Simulation summary

We ran HSE06+D3(BJ) on AlAs3In4N2 [C2] and found that its computed band gap is 0.29 eV.
When marshite (CuI) is calculated with GGA-PBE (remark: doubtful), the mean electronic relative permittivity is 6.314. In experiments on CuI (F-43m), the electronic permittivity is 5.5 (optical dielectric constant).
We ran MACE-MPA-0 (machine-learned potential) on AlAs2Ga3P2 [Amm2] and found that its volume is 22.2 Å³ per atom.
We ran PET-OMat-S (machine-learned potential) on CdPbSe2 [P3m1] and found that its elastic constant C11 is 43.14 GPa, its elastic constant C12 is 24.85 GPa, its elastic constant C13 is 27.11 GPa, its elastic constant C33 is 49.65 GPa and its elastic constant C44 is -3.83 GPa.
When Ga2PSb [P3m1] (on the lattice of In2PSb) is calculated with vdW-DF-C09, the density of states within about 0.2 eV of the Fermi level is 0.095 states/eV per atom.
We ran GGA-PBEsol on ZrTiO4 [Pc] (remark: doubtful) and found that its mean electron mass is 1.79 electron masses.
When CuPt-ordered GaP0.5As0.5 is calculated with GFN1-xTB (tight binding), the energy relative to the P3m1 order with 17% unlike pairs is -6.092 meV/atom.
We ran GGA-PBEsol on tetragonal WO3 [P4/ncc] and found that its energy relative to the Pbcm structure is 4.63 meV/atom.
When LaLu3S4 [Pm-3m] is calculated with GGA-PBE (remark: doubtful), the density of states within about 0.2 eV of the Fermi level is 0.460 states/eV per atom.
When GeIn2O7Si [Cm] is calculated with GW (G₀W₀@PBE), the computed smallest direct gap is 4.361 eV.
When Pb2ZrTiO6 [P4/mmm] (at 7.5 GPa) is calculated with LAK (remark: doubtful), the mean electron mass is 0.84 electron masses.
When Ba2O6SnZr [P4/mmm] (uniaxial strain ε = -3% along [001]) is calculated with GGA-PBEsol, the computed smallest direct gap is 2.893 eV. As measured, unstrained BaZr0.5Sn0.5O3 (alloy, Pm-3m) has a band gap of 4.2 eV (UV-vis diffuse reflectance at room temperature).
We ran BKS (force field) on alpha-cristobalite SiO2 [P41212] (+2.25% shear strain between [110] and [001]) (remark: without LO-TO splitting) and found that its top optical phonon is 1236 cm⁻¹. Experimentally, unstrained SiO2 (P41212) has a highest zone-centre phonon of 1196 cm⁻¹ (powder, infrared spectroscopy).
When Ge6Si5Sn [Pm] (uniaxial strain ε = +0.8% along [100]) is calculated with GFN1-xTB (tight binding), the energy relative to the unstrained cell is 0.447 meV/atom and the uniaxial stress, positive in tension is 0.758 GPa.
When ordered Cd0.5Zn0.5Te [P3m1] is calculated with GGA-PBE, the volume is 32.8 Å³ per atom.
When ordered In0.5Ga0.5Sb [P3m1] (biaxial ε∥ = -2%, (10-10) plane) is calculated with PET-MAD-S 1.6 (machine-learned potential), the volume is 31.2 Å³ per atom.